Simulation summary

rhombohedral GaAlO$_{3}$ in R3c, +1% (0001) biaxial strain, out-of-plane dimension fixed / PBE / theoretical VBM–CBM gap 4.04 eV; vs measured: GaAlO3 (alloy, R-3c): band gap = 6.45 eV (film, XPS energy-loss onset)
hexagonal HfSiC$_{2}$ in P6$_{3}$mc, uniaxial strain ε = +1.5% along [11$\bar{2}$0] / r2SCAN / theoretical VBM–CBM gap 1.47 eV